{"formula": "In₂AlPAs₂", "sg": "Cm", "xc": "PBEsol", "average volume per atom [Å³/atom]": 25.3}
{"formula": "VRh", "sg": "Cmmm", "case": "+1.5% biaxial strain in the (100) plane", "experiment": "unstrained VRh (P4/mmm): volume 13.58 Å³/atom (diffraction)", "xc": "r2SCAN", "average volume per atom [Å³/atom]": 13.6}
{"formula": "Zr₈Si₃Ge", "sg": "P422", "xc": "PET-OMat-S (machine-learned potential)", "average volume per atom [Å³/atom]": 19.6}
{"formula": "Cs4AuHCl2", "sg": "P2/m", "case": "+1.5% uniaxial strain along [010]", "xc": "PBEsol", "average volume per atom [Å³/atom]": 40.4}
{"formula": "bromosilane", "sg": "Cmc2₁", "case": "at 2 GPa", "xc": "rVV10", "average volume per atom [Å³/atom]": 14.7}
{"formula": "SrCu₂O₂", "sg": "I4₁/amd", "xc": "HSE06", "average volume per atom [Å³/atom]": 14.8}
{"formula": "Rb2Li2SeTe", "sg": "P4mm", "xc": "HSE06", "average volume per atom [Å³/atom]": 29.5}
{"formula": "SrSnP₂O₈", "sg": "C2/m", "experiment": "SrSnP2O8 (C2/c): volume 13.23 Å³/atom (293 K, diffraction)", "xc": "r2SCAN", "average volume per atom [Å³/atom]": 13.3}
{"formula": "Ca₈CdPd₃", "sg": "P422", "xc": "MACE-MPA-0 (machine-learned potential)", "average volume per atom [Å³/atom]": 29.6}
{"formula": "Mo₂W₃C₅", "sg": "Amm2", "xc": "PBEsol", "average volume per atom [Å³/atom]": 10.2}
{"formula": "Rb3WO3F3", "sg": "R3", "xc": "r2SCAN", "average volume per atom [Å³/atom]": 19.0}
{"formula": "Mg₄ZnO₅", "sg": "Immm", "case": "at 6 GPa", "xc": "WC", "average volume per atom [Å³/atom]": 9.3}